{"compound": "PtAu4", "space_group": "I4/m", "system": "+1.5% isotropic strain within the (100) plane", "method": "vdW-DF3-opt2", "density of states N(E) averaged over approximately E_F ± 0.2 eV [states/eV per atom]": 0.332, "strain-induced change in total energy [meV atom⁻¹]": 2.083, "mean in-plane stress (negative in compression) [GPa]": 1.298}
{"compound": "Sr2ZrPdO6", "space_group": "Fm-3m", "method": "mBEEF", "remark": "doubtful", "hole effective mass m_h* harmonically averaged over directions [m_0]": 2.298}
{"compound": "InGa3Te3Se", "space_group": "P3m1", "system": "-1.5% isotropic strain within the (0001) plane", "method": "PET-OMat-S+D3(BJ) (machine-learned potential)", "remark": "without LO-TO splitting", "top zone-centre optical mode [cm-1]": 282}
{"compound": "La2MgO2", "space_group": "I4/mmm", "method": "PBEsol", "remark": "without LO-TO splitting", "top zone-centre optical mode [cm-1]": 364}
{"compound": "CdPb5Se3Te3", "space_group": "P3m1", "method": "r²SCAN", "remark": "without LO-TO splitting", "top zone-centre optical mode [cm-1]": 139}
{"compound": "GdPt5Al2", "space_group": "I4/mmm", "method": "PBEsol", "mass density [g/cm^3]": 15.74, "mean nearest-neighbour (NN) spacing [Å]": 2.651, "lattice parameter along the a axis [Å]": 4.080, "c [Å]": 15.04, "mean distance between the gadolinium site and the 12 closest atoms [Å]": 2.943, "experimental value": "a = 4.093, c = 15.011 Å (polycrystal, Guinier powder X-ray diffraction)"}
{"compound": "Sc2Se", "space_group": "P63/mmc", "method": "PBEsol", "resistivity ρ at 300 K [micro-ohm cm]": 96.0}
{"compound": "Ba2TlInSb2", "space_group": "Cm", "method": "LDA", "calculated bandgap energy [eV]": 0.47}